Simulation summary

Within r2SCAN and r2SCAN+rVV10, orthorhombic Bi2OSe2 (space group Cmc21) (remark: signs depend on the cell's orientation) is found to have an electronic EO coefficient r33^el of -4.24 pm/V, an electronic EO coefficient r51^el of 0.93 pm/V, an electronic EO coefficient r23^el of 0.59 pm/V, an electronic EO coefficient r42^el of 0.67 pm/V and an electronic EO coefficient r13^el of 0.71 pm/V.

orthorhombic Al2Sr3N4 (space group Pnna) was studied in r²SCAN, where its cV(298 K) equals 0.466 J/(g K).

Within r2SCAN + SOC, TiPtSi (space group Pnma) (remark: The undoped crystal's own electrons and holes change the coefficient by 10 μV/K or more up to 10²¹ per cm³ at 300 K, up to 10²¹ at 600 K and up to 10²¹ at 900 K, and the second set's often at heavier doping and lower temperature too. Those values hang on the overlap, and on giving electrons and holes the same relaxation time. HSE06 gives these bands no gap) is found to have a ni at 300 K of 2e+20 per cm³, a ni at 600 K of 4e+20 per cm³ and a ni at 900 K of 7.3e+20 per cm³.

Within r2SCAN+rVV10, monoclinic BaAsSe3 (space group P21/c) is found to have an averaged Ba self-IFC of 57 N/m, an averaged As self-IFC of 259 N/m and an averaged Se self-IFC of 97 N/m.

hexagonal Ru2B3 (space group P63/mmc) (at 300 kelvin) was studied in r²SCAN (remark: metallic, and in good metals electrons carry most of the heat; the lattice part leaves out scattering by electrons, so may be too high), where its Wiedemann–Franz estimate of κe at T = 300 K equals 140 W/mK, its κL equals 85 W/mK, its lattice contribution to thermal conductivity in the isotopically pure limit equals 120 W/mK, its lattice thermal conductivity of a polycrystal with 100 nm grains equals 38 W/mK, its thermal diffusivity α (lattice only) equals 29 mm²/s, its heat capacity at constant volume (Cv) equals 2.98 MJ/(m³ K) and its heat-capacity-weighted mean anharmonic linewidth relative to frequency (%) equals 0.21.

Experimentally, BeNa2B2O5 (C2/c) has a volume of 10.51 Å³/atom (293 K, diffraction). Within r²SCAN, monoclinic BeNa2B2O5 (space group C2/c) is found to have a mean atomic volume of 10.3 Å³ per atom.

triclinic BiAs2S4 (space group P1) was studied in r2SCAN+rVV10 and r2SCAN (remark: signs depend on the cell's orientation), where its piezoelectric stress constant (e11) equals -0.46 C/m², its piezoelectric stress constant (e12) equals -0.15 C/m², its piezoelectric stress constant (e13) equals 0.10 C/m², its piezoelectric stress constant (e14) equals -0.06 C/m², its piezoelectric stress constant (e15) equals -0.52 C/m² and its piezoelectric stress constant (e16) equals -0.29 C/m².

Within r²SCAN, monoclinic SrP2 (space group P21/c) (at 300 kelvin) is found to have a median phonon mean free path for heat conduction of 26 nm, a median speed of heat-carrying phonons of 2.5 km s⁻¹ and a thermal-conductivity-weighted median phonon lifetime of 10 ps.

Within r²SCAN, cubic NbYSrBaO6 (space group F-43m) (remark: has imaginary modes) is found to have a most imaginary phonon frequency of -153 cm^-1 and a frequency of the highest phonon mode of 832 cm^-1.

Within r²SCAN, tetragonal Ti2SrBaN4 (space group P4mm) is found to have a highest electromechanical coupling k² in the thickness-shear mode of 3.7 %, a largest effective transverse piezoelectric coefficient of a clamped film of 0.79 C/m² and a maximum harvesting FOM (e31,f)²/(ε_0ε_r) of 3.0 GPa.

Within r2SCAN + SOC, conduction electrons in monoclinic CdCu2SiTe2S2 (space group C2) is found to have a peak thermoelectric power factor per relaxation time at 300 K for a thermopower magnitude of 100 μV/K or more of 1.5 ×10¹⁰ W/(m K² s), a peak thermoelectric power factor per relaxation time at 600 K for a thermopower magnitude of 100 μV/K or more of 13 ×10¹⁰ W/(m K² s) and a peak thermoelectric power factor per relaxation time at 900 K for a thermopower magnitude of 100 μV/K or more of 29 ×10¹⁰ W/(m K² s).

D023 MnPd3 (space group I4/mmm) (at 300 K) was studied in r²SCAN (remark: metallic, and in good metals electrons carry most of the heat; the lattice part leaves out scattering by electrons, so may be too high), where its electronic thermal conductivity at 300 K from the Wiedemann–Franz law (PBEsol) equals 43 W/mK, its a-axis phonon thermal conductivity κph equals 5.3 W/mK, its LTC along the b-axis equals 5.3 W/mK and its lattice thermal conductivity along [001] equals 4.7 W/mK.